Formula  Symmetry  Case  Theory  Volume [Å³/atom]  measured
ZrMo2O8  C2/m  -  r²SCAN+rVV10  14.3  ZrMo2O8 (C2/c): volume = 13.00 Å³/atom (diffraction)
Mo4C3  C2/m  -  DFT-LDA  10.8  -
Ga2 In7 Ni9  P6/mmm  -  DFT (r2SCAN)  16.4  -
Al9 C10 Mg5 Y1  Cm  -  r²SCANh  11.8  -
O3 W1  R3m  -  DFT (r2SCAN)  14.0  O3 W1 (P21/c): volume = 13.24 Å³/atom (diffraction)
C8 Ti1  P6/mmm  -  DFT (r2SCAN)  8.9  -
Cr1 F6 Li8 Mn2 Si6  I4/mmm  -  DFT (r2SCAN)  10.1  -
Fe2Rh  I4/mmm  -  DFT (r2SCAN)  12.8  -
Ca3 Ge1 N3  R-3  -  DFT (r2SCAN)  16.1  -
Nb2 Pb1 Zr1  P42/mmc  -  DFT (r2SCAN)  20.3  -
In1 Mo1 O6 Sc1  Pbcn  -  r²SCANh  11.7  -
Ba1 Ge1 Hg1 Sr1  P4/nmm  -  DFT (r2SCAN)  31.8  -
As2 Cu1 Te2  R-3m  -  rev-vdW-DF2  22.5  -
Ac1 Ge1  Cmcm  -  DFT (r2SCAN)  30.3  -
Os7 Pr22 Th1 Tl4  Cmc21  -  DFT (r2SCAN)  29.5  -
Al4 Ge1 P4 S1  P3m1  -  HSE06+D3  20.4  -
Fe1 O3 Tb1  R3c  -  r²SCAN+U  11.7  Fe1 O3 Tb1 (Pnma): volume = 11.39 Å³/atom (diffraction)
O16 Se7 Sr2  P1  -  DFT (PBEsol)  16.9  -
Ba2 Nb1 O4  P4/mmm  -  DFT (r2SCAN)  16.1  -
Ni2 Si2 Th1  I4/mmm  -  DFT (r2SCAN)  15.8  volume = 15.87 Å³/atom (diffraction)
Mo2 Ru1 Se4  P-1  -  r²SCAN+rVV10  21.2  -
Pt8Si3B  Cm  -  DFT (r2SCAN)  14.9  -
Ge1 Pa1 Ru1  Cmcm  -  DFT (r2SCAN)  18.8  -
As1 Bi2  Imma  -  r²SCAN+rVV10  31.6  -
C14 La4 Sr3  Immm  -  DFT (r2SCAN)  17.7  -
Cu1 In13 Se26 Tl12  R3  -  DFT (r2SCAN)  27.4  -
CH  C2/c  spin-restricted  r²SCAN+rVV10  9.1  CH (C2/c): volume = 9.01 Å³/atom (296 K, diffraction)
Nb1 S2  R-3m  -  rev-vdW-DF2  19.6  -
Nb1 O7 Sb3  P-1  -  r²SCANh  15.0  -
Cl6 Er1 Li2 Rb1  P312  -  r²SCAN+rVV10  28.1  -
Ga2 O7 Si2  C2/c  -  DFT (r2SCAN)  11.0  -
Tc3 Ti1  Fm-3m  -  DFT (r2SCAN)  14.5  -